Calculated properties

linear response in PBEsol gives Ti2Re (P-3m1) an electron-phonon mass enhancement parameter λ of 0.41.
r2SCAN+rVV10 gives lithium yttrium fluoride (LiYF₄) (I4₁/a, no. 88) a magnetization M of 0.00 μB/atom.
r2SCAN+U gives CoLiO₄P (Pnma, no. 62) a cell volume per atom of 10.1 Å3/atom. As measured, CoLiO4P (Pnma) has a volume of 10.15 Å³/atom (243 K, diffraction).
r2SCAN with spin-orbit coupling predicts that radium tin sulfide (Ra₃SnS₄) (R3m, no. 160) has a Rashba coupling strength αR at the bottom of the conduction band in r2SCAN of 0.20 eV Å, a uniaxial spin fraction at the CB edge (r2SCAN) of 50 %, an overall proportion of CBM spin polarization along one axis from r2SCAN of 50 % and a valley splitting at the valence band maximum (r2SCAN) of 0.000 meV.
r2SCAN+rVV10 gives cesium copper selenide (Cs₂Cu₅Se₄) (Cmcm, no. 63) a magnetization M of 0.00 μB/atom.
r2SCAN+rVV10 gives Cs6HgTe4 (P63mc) a cell volume per atom of 48.7 Å3/atom.
GGA-PBEsol predicts that calcium gallium silicide (Ca₄Ga₃Si₅) (Pmm2, no. 25) has an E_form of -0.47 eV per atom.
r2SCAN+rVV10 gives Cl₂Ge (P3̄, no. 147) an E_form of -0.91 eV per atom.
r2SCAN meta-GGA predicts that BaMg3Zn2 (P6/mmm) has a solar absorptivity of a planar surface of 28 %, a −ε1/ε2 at 250 nm of 1.44, a reflectance R at λ = 250 nm of 61 %, a visible light transmittance of a film 10 nm thick of 28 %, a ΔR between polarizations at 250 nm of 2 points and an ωp,mid/ωp,max (principal values) of 0.72.
r2SCAN meta-GGA gives AlGaS₂Se (Imm2, no. 44) a minimum direct band gap in r2SCAN (starting point of the model) of 3.08 eV.
r2SCAN meta-GGA gives tungsten boride (W₂B) (Cmcm, no. 63) a magnetization M of 0.00 μB/atom.
r2SCAN+rVV10 gives HMoO₅TlZn (C2/m, no. 12) a cell volume per atom of 16.4 Å3/atom.
DD-RSH-CAM with spin-orbit coupling predicts that mercury aluminum sulfide (HgAlS₂) (Pbam, no. 55) has a calculated excess of the smallest direct bandgap over the fundamental bandgap at the DD-RSH-CAM level of 0.00 eV.
HSE06 hybrid DFT gives O₄PY (I4̄2m, no. 121) a calculated minimum direct energy gap of 6.75 eV. In experiments on O4PY (I41/amd), the band gap is 8.1 eV.
r2SCAN+rVV10 predicts that GeIrSe (P2₁/c, no. 14) has an E_form of -0.44 eV per atom.
G0W0 from r2SCAN (with r2SCAN's spin-orbit coupling added) gives gold indium sulfide (AuInS₂) (R3̄m, no. 166) a calculated minimum direct band gap (G0W0+SOC) of 2.15 eV and a calculated G₀W₀+SOC gap difference Eg(direct) − Eg(fundamental) of 0.09 eV.